DFT results

Compound & Space group & System & Functional & Remark & Result & experiment \\
\hline
C$_6$H$_4$ClNO & P2$_1$ & - & rVV10 & - & calculated direct band gap 0.554 eV & - \\
In$_2$AlPAs$_2$ & P3m1 & - & PBEsol & - & calculated direct band gap 0.362 eV & - \\
CsSn2Br5 & I4/mcm & +1.5% uniaxial strain along [110] & HSE06 & - & calculated direct band gap 3.343 eV & unstrained CsSn2Br5 (I4/mcm): optical gap 3.3 eV (powder, diffuse reflectance) \\
wurtzite MgTe & - & -4.5% uniaxial strain along [11-20], other dimensions held & r2SCAN0 & - & calculated direct band gap 4.452 eV; energy relative to the unstrained structure 13.30 meV per atom; σ (uniaxial, tension positive) -2.897 GPa & unstrained MgTe (β, wurtzite, P63mc): band gap 3.49 eV (direct) \\
SrO$_2$ & Pnma & +1% biaxial strain in the (010) plane & DD-r2SCANH & - & calculated direct band gap 6.718 eV & - \\
Y$_4$Ti$_3$O$_{12}$ & R$\bar{3}$ & - & r2SCAN & - & calculated direct band gap 3.242 eV & - \\
ordered In$_{0.6}$Al$_{0.4}$Sb$_{0.6}$As$_{0.4}$ & Cm & - & r2SCAN & - & calculated direct band gap 0.501 eV & - \\
ordered Al$_{0.25}$Ga$_{0.75}$P & P3m1 & - & vdW-DF & - & calculated direct band gap 1.649 eV & - \\
NaBaCoH$_6$ & F$\bar{4}$3m & +1.12% shear strain between [110] and [001] & HSE06 & - & calculated direct band gap 4.428 eV; energy relative to the unstrained structure 0.058 meV per atom; τ$_{shear}$ 0.142 GPa & - \\
rock salt SnTe & Fm$\bar{3}$m & +1% uniaxial strain along [111] & r2SCAN & doubtful: the gap is so narrow that the bands may be crossed or inverted & calculated direct band gap 0.136 eV & unstrained SnTe (Fm-3m): band gap 0.18 eV \\
ordered HfSe$_{1.8}$Te$_{0.2}$ & P3m1 & +2% biaxial strain in the (0001) plane, other dimensions held & r2SCAN+D3(BJ) & doubtful: the gap is so narrow that the bands may be crossed or inverted & calculated direct band gap 0.762 eV & - \\
ordered Sr$_{0.5}$Ca$_{0.5}$O & R$\bar{3}$m & -2% biaxial strain in the (0001) plane & r2SCANh & - & calculated direct band gap 4.908 eV & - \\
Sc3InAl2N6 & Amm2 & +1.2% uniaxial strain along [010] & HSE06 & - & calculated direct band gap 1.886 eV; energy relative to the unstrained structure 1.246 meV per atom; σ (uniaxial, tension positive) 3.226 GPa & - \\
In3GaAl3P7 & R3m & - & GW (G₀W₀@PBEsol) & - & calculated direct band gap 1.894 eV & - \\
TiSn$_3$S$_7$Se & R3m & -2% uniaxial strain along [0001] & PBEsol & - & calculated direct band gap 0.319 eV & - \\
ordered PbHgS$_{1.5}$Te$_{0.5}$ & Amm2 & - & HSE06 & - & calculated direct band gap 1.192 eV; harmonic mean of the directional hole effective masses 1.086 m_0 & - \\
orthorhombic PbCl$_2$ & - & +2.25% shear strain between [010] and [100] & r2SCAN & - & calculated direct band gap 4.442 eV & unstrained PbCl2 (orthorhombic, Pnma): band gap 4.86 eV (5 K, from n=1 and n=2 excitons, assumed hydrogenic, exciton series) \\
C$_9$H$_8$BrNO & P$\bar{1}$ & at 2 GPa & HSE06+D3(BJ) & - & calculated direct band gap 4.006 eV & - \\
Mg$_4$ZnCdO$_6$ & C2 & - & HSE06 & - & calculated direct band gap 3.984 eV; harmonic mean of the directional hole effective masses 0.890 m_0 & - \\
RbBiCl$_6$ & R$\bar{3}$m & - & HSEsol & - & calculated direct band gap 1.876 eV & - \\
C$_{17}$H$_{10}$N$_5$O$_8$Se$_4$ & P$\bar{1}$ & - & rMS-RPBEl & - & calculated direct band gap 0.841 eV & - \\
In2AlP2As & P3m1 & +1.6% biaxial strain in the (0001) plane & HSE06 & - & calculated direct band gap 1.343 eV; harmonic mean of the directional hole effective masses 0.219 m_0; energy relative to the unstrained structure 5.652 meV per atom; ⟨σ$_∥$⟩ (tension positive) 2.276 GPa & - \\
MgZnO2 & I-42d & - & HSE06 & - & calculated direct band gap 3.724 eV; harmonic mean of the directional hole effective masses 1.265 m_0 & MgZnO2 (alloy, P63mc): band gap 4.5 eV (film) \\
C12H8AgN5O3 & C2 & - & vdW-DF & - & calculated direct band gap 1.708 eV & - \\